DFT results

IrAl2 (Fm-3m, cubic), uniaxially strained by -2% along [111]
functional: DFT-r2SCAN
lattice parameter a: 5.839 Å
mass density: 8.219 g/cc
average nearest-neighbor distance: 2.509 Å
min. Al–1NN distance: 2.509 Å
maximum first-shell bond length around aluminum: 2.535 Å
avg. transverse strain εT: 0.685 %

Hg3ZnSTe3 (R3m, rhombohedral), under +5.4% shear between [11-20] and [0001]
functional: r2SCANh
remark: doubtful: the cell may not be fully relaxed
calculated energy band gap: 0.58 eV

Zn3STe2 (Imm2, orthorhombic)
functional: PET-OMat-S (machine-learned potential)
formation enthalpy: -0.56 eV per atom

indium nitride (InN) (P42/mnm, tetragonal), -0.5% biaxial strain parallel to (001)
functional: PET-OMat-S (machine-learned potential)
strain-induced change in total energy: 0.454 meV per atom
average in-plane stress (tensile positive): -0.868 GPa

magnesium (Mg) (I4/mmm, tetragonal)
functional: DFT-PBEsol
average volume per atom: 22.5 Å³/atom
measured: Mg (P63/mmc): volume 23.24 Å³/atom (diffraction)

MgCd6S7 (R3m, rhombohedral)
functional: DFT-r2SCAN
formation enthalpy: -0.92 eV per atom

Y4FeRuCo2 (Pm, monoclinic), +1.5% biaxial strain parallel to (010)
functional: DFT-r2SCAN
density of states within about 0.2 eV of the Fermi energy: 0.812 states/eV per atom
DOS spin polarization near EF: -41.49 %
largest local magnetic moment (spin contribution): 2.217 μ_B

ordered GeSe0.5Te0.5, sheet
functional: DFT-HSE06
valence band maximum below the vacuum level: 4.58 eV

RhCoNi2Pt2 (Cm, monoclinic)
functional: DFT-r2SCAN
density of states within about 0.2 eV of the Fermi energy: 0.989 states/eV per atom
DOS spin polarization near EF: -64.77 %
largest local magnetic moment (spin contribution): 2.218 μ_B

Hf5Ti2N3 (R-3m, rhombohedral)
functional: N12
density of states within about 0.2 eV of the Fermi energy: 0.683 states/eV per atom

Sb4TeSe3Cl4 (P3m1, trigonal), with the lattice vectors of Sb4TeSe3Br4
functional: HSE06+D3
electron effective mass: 0.27 m0

Y4CGe2 (I4/mmm)
functional: SevenNet-l3i5 (machine-learned potential)
remark: without LO-TO splitting
highest-frequency Γ mode without LO–TO splitting: 484 cm^-1

YGaSnSi (P4/mmm, tetragonal), +2% biaxial strain parallel to (110)
functional: DFT-PBEsol
density of states within about 0.2 eV of the Fermi energy: 0.416 states/eV per atom
strain-induced change in total energy: 6.882 meV per atom
average in-plane stress (tensile positive): 2.722 GPa

Ag9Cu (P4/m, tetragonal), -3% biaxial strain parallel to (100)
functional: DFT-r2SCAN
average volume per atom: 16.4 Å³/atom

Zr2Ni4GaSb (P-3m1, trigonal)
functional: MACE-MPA-0 (machine-learned potential)
lowest zone-center optical phonon frequency (negative if imaginary): 100.2 cm^-1

Mn3Se4 (P63/m, hexagonal)
functional: DFT-r2SCAN
remark: doubtful: it includes the strain energy of another functional's geometry
formation enthalpy: -0.55 eV per atom

FeCo2Sn (P4/mmm), +1.6% biaxial strain in the (001) plane, other dimensions held
functional: DFT-PBEsol
density of states within about 0.2 eV of the Fermi energy: 0.859 states/eV per atom
average Fermi velocity: 2.539 10⁵ m/s
DOS spin polarization near EF: -52.06 %
largest local magnetic moment (spin contribution): 2.849 μ_B
average in-plane stress (tensile positive): 5.095 GPa

L12 NbCo3
functional: WC
calculated energy band gap: 0.00 eV

wurtzite cadmium sulphide
functional: DFT-r2SCAN
hole effective mass (harmonic mean over directions): 0.423 m0
measured: hole mass 0.8 m_e (density-of-states)

ordered PdGe0.5Si0.5 (Pmc21, orthorhombic)
functional: DFT-r2SCAN
mass density: 8.407 g/cc
average nearest-neighbor distance: 2.460 Å
lattice parameter a: 3.527 Å
b: 6.215 Å
c-axis length: 5.652 Å
average distance from the Pd site to its 10 nearest neighbors: 2.704 Å

Hf3B2 (P4/mbm, tetragonal), with the lattice vectors of Ta3B2
functional: DFT-HSE06
second-order elastic constant C33: 402.8 GPa
second-order elastic constant C44: 189.3 GPa
Poisson's ratio (Hill): 0.280
isotropic aggregate VP: 5.686 km s⁻¹
speed of sound (shear waves, polycrystal): 3.141 km s⁻¹
elastic Debye temperature θD: 448.4 K

Co5Ni3Cu2 (Amm2, orthorhombic)
functional: EAM (force field)
bulk modulus B: 167 GPa

Hf4CB (I41md, tetragonal), with the lattice vectors of Hf4CN
functional: DFT-PBEsol
density of states within about 0.4 eV of the Fermi energy: 0.737 states/eV per atom

FePd4Ni4 (C2/m), +1% biaxial strain in the (100) plane
functional: DFT-r2SCAN
density of states within about 0.2 eV of the Fermi energy: 0.903 states/eV per atom
DOS spin polarization near EF: -75.85 %
largest local magnetic moment (spin contribution): 3.468 μ_B
strain-induced change in total energy: 2.641 meV per atom
average in-plane stress (tensile positive): 3.238 GPa